Within HSE06@PBE, an atomically thin sheet of SnGeS$_{2}$ is found to have an ionization energy of 5.23 eV.

Within PBE+D3(BJ), a (11-20)-oriented GaAlN$_{2}$ surface (P3m1, No. 156) (9.4 Å film) is found to have an ionization energy of 5.85 eV.

Within LDA, a (11-20)-oriented wurtzite CuCl surface (P6$_{3}$mc, No. 186) (7.7 Å film) is found to have an ionization energy of 5.42 eV.

a (11-20)-oriented Ga$_{5}$PAs$_{2}$Sb$_{2}$ surface (R3m, No. 160) (4.1 Å film) was studied in LDA, where its ionization energy equals 5.24 eV.

The (010) surface of In2GaAs2Sb (Cm) (8.6 Å film) was studied in r²SCAN, where its ionization energy equals 4.98 eV.

The (111) surface of diamond cubic Si (Fd-3m) (6.3 Å film, hydrogen-capped) was studied in PBE, where its ionization energy equals 4.91 eV.

Within HSE06, the (010) surface of Sc2In3AlN6 (C2/m) (14.4 Å film) is found to have an ionization energy of 4.33 eV.

Within PBEsol, a (100)-oriented Al$_{3}$PAs$_{2}$ surface (I-4m2, No. 119) (4.0 Å film) is found to have an ionization energy of 5.71 eV.

An atomically thin sheet of Sb$_{4}$Se$_{3}$Te$_{3}$ (C2/m, No. 12) (1 layer) was studied in SCAN, where its ionization energy equals 5.23 eV.

A sheet of WSTe was studied in PBE (remark: doubtful), where its ionization energy equals 5.72 eV.

a (11-20)-oriented wurtzite MgSe surface (8.4 Å film) was studied in PBE, where its ionization energy equals 6.59 eV.

The (11-20) surface of LiNbS3 (R3c) (12.6 Å film) was studied in LDA, where its ionization energy equals 6.18 eV.

Within PBEsol, the (111) surface of Cu2O (Pn-3m) (9.8 Å film) is found to have an ionization energy of 4.89 eV. Experimentally, it has an ionisation energy of 5.62 eV (cuprite, simple cubic, (111) face, 300 K, photoemission with 6 eV laser light).

A (100)-oriented film of ZrTiO$_{4}$ (about 10 Å thick, with Se for the outermost O) was studied in PW91, where its ionization energy equals 6.93 eV.

Within LDA, an atomically thin sheet of Tl$_{2}$O (R-3m, No. 166) (1 layer) is found to have an ionization energy of 5.12 eV.

Within PBE, an atomically thin sheet of Sb$_{8}$Te$_{7}$S$_{5}$ (remark: doubtful) is found to have an ionization energy of 5.09 eV.